Calculated properties

With PET-OMAD-S (machine-learned potential), we obtain for triclinic Ag2GaBSe3S (P1, no. 1) an enthalpy of formation of -0.28 eV per atom.
Calculations on YRhSi (P4/nmm) with SevenNet-0 (machine-learned potential) yield an enthalpy of formation of -1.04 eV per atom.
Calculations on orthorhombic Cs2PbClI2Br3 (Fmm2, no. 42) with hybrid DFT (HSE06) yield an enthalpy of formation of -1.20 eV per atom.
Calculations on tetragonal PdNi2In (P4/mmm, no. 123) with rMS-RPBEl yield an enthalpy of formation of -0.17 eV per atom.
Calculations on Pt4Mg3In5 (P-43m) with rev-vdW-DF2 yield an enthalpy of formation of -0.50 eV per atom.
With r²SCAN+rVV10, we obtain for hexagonal MoVSe4 (P-6m2, no. 187) an enthalpy of formation of -0.80 eV per atom.
Calculations on hexagonal Zr3Pt2NiGa3 (P-62m, no. 189) with DFT (r2SCAN) yield an enthalpy of formation of -0.95 eV per atom.
With hybrid DFT (HSE06), we obtain for Pd4Ag (R-3m) an enthalpy of formation of -0.03 eV per atom.
Calculations on tetragonal HfZnIn2 (P4/mmm, no. 123) with r²SCAN+rVV10 (remark: doubtful: it includes the strain energy of another functional's geometry) yield an enthalpy of formation of -0.21 eV per atom.
Calculations on LiSi2P3 (Imm2) with r²SCAN-L yield an enthalpy of formation of -0.35 eV per atom.
Calculations on tetragonal Tl2MnSnSe4 (I-42m, no. 121) with DFT-PBEsol yield an enthalpy of formation of -0.35 eV per atom.
Calculations on Bi2OSe2 (C2/m) with PBEsol+D3(BJ) (remark: doubtful: it includes the strain energy of another functional's geometry) yield an enthalpy of formation of -0.62 eV per atom.
With RPA@r²SCAN, we obtain for trigonal AuB (P-3m1, no. 164) an enthalpy of formation of 0.48 eV per atom.
Calculations on rhombohedral MgAlPSe (R3m, no. 160) with DFT (r2SCAN) yield an enthalpy of formation of -1.02 eV per atom.
Calculations on orthorhombic Ti2RuAl (Immm, no. 71) with DFT-PBEsol yield an enthalpy of formation of -0.50 eV per atom.
Calculations on HfPtGe (P-62m) with PET-MAD-S 1.6 (machine-learned potential) yield an enthalpy of formation of -0.91 eV per atom.
Calculations on cubic NdPt2 (Fd-3m, no. 227) with DFT (r2SCAN) yield an enthalpy of formation of -1.10 eV per atom. Measurements on NdPt2 (Fd-3m) find a formation enthalpy of -293.8 kJ/mol (powder, direct synthesis calorimetry).
Calculations on hexagonal Nb4AlSiC2 (P-6m2, no. 187) with DFT (r2SCAN) yield an enthalpy of formation of -0.63 eV per atom.
With r²SCAN-L, we obtain for tetragonal VMnRu2 (P4/mmm, no. 123) (remark: doubtful: it includes the strain energy of another functional's geometry) an enthalpy of formation of -0.23 eV per atom.
Calculations on monoclinic AuCd2InSe4 (Cm, no. 8) with r²SCAN+D3(BJ)-ATM yield an enthalpy of formation of -0.54 eV per atom.
Calculations on monoclinic Ag2CdGeSe2Te2 (C2, no. 5) with PET-MAD-S 1.6 (machine-learned potential) yield an enthalpy of formation of -0.29 eV per atom.
With DFT (r2SCAN), we obtain for Hf5Zr3S4 (Cm) an enthalpy of formation of -1.19 eV per atom.
Calculations on rhombohedral MgSbO3 (R-3, no. 148) with DFT-PBEsol yield an enthalpy of formation of -1.86 eV per atom.
Calculations on monoclinic stannic sulfide (SnS2) (P2_1, no. 4) with rev-vdW-DF2 yield an enthalpy of formation of -0.30 eV per atom. In the lab, SnS2 (hexagonal, P-3m1) shows a formation enthalpy of -153.6 kJ/mol (298.15 K).